formula, space group, system, functional, remark, result, experiment
AlBNAs, P-6m2, +1% biaxial strain in the (0001) plane, PBE+D3(BJ), -, electron band mass 0.26 mₑ, -
Al3Co4Si, "R3, rhombohedral", -0.8% (0001) biaxial strain, DFT-PBEsol, -, magnetization M 0.00 μ_B/atom, -
zinc telluride, -, +2.25% (001) biaxial strain, SCAN, -, V/N 28.5 Å3/atom, unstrained ZnTe (F-43m): volume 28.08 Å³/atom (diffraction)
In3GaTe2Se2, Cm, -1.5% uniaxial strain along [100], DFT (LDA), doubtful: the gap is so narrow that the bands may be crossed or inverted, calculated smallest direct gap 0.145 eV, -